Heusler LiPd2Ge (space group Fm-3m, no. 225) by PET-MAD-S 1.6 (machine-learned potential) (remark: without LO-TO splitting) → top zone-centre optical mode 392 1/cm
AlBP2 (space group P-4m2) by PET-OMAD-S (machine-learned potential) → mean atomic volume 15.7 A^3/atom
fluorite ceria, under 2.5 GPa pressure by PBE0 → computed direct gap Eg,dir 4.563 eV [measured: CeO2 (fluorite, Fm-3m) at ambient pressure: smallest direct gap 3.37 eV (powder, diffuse reflectance)]
hexagonal potassium antimonide by WC (remark: doubtful) → reciprocal of the direction-averaged inverse hole effective mass 1.472 m0
ScInYN3 (space group P3m1, no. 156) by DFT-PBEsol → static εr 45.7
GaAlN2 (space group R3m, no. 160), +0.8% equibiaxial strain in (0001) by DFT-PBEsol → reciprocal of the direction-averaged inverse hole effective mass 0.480 m0, shear modulus (VRH average) 110.7 GPa, E_VRH 276.9 GPa, elastic constant C11 366.4 GPa, elastic constant C12 108.1 GPa
RuRhAgCu (space group F-43m, no. 216) by DFT (LDA) (remark: doubtful) → formation energy from the elements 0.58 eV atom⁻¹
NiCuIn (space group I4mm, no. 107) by MACE-MPA-0 (machine-learned potential) → mean atomic volume 14.5 A^3/atom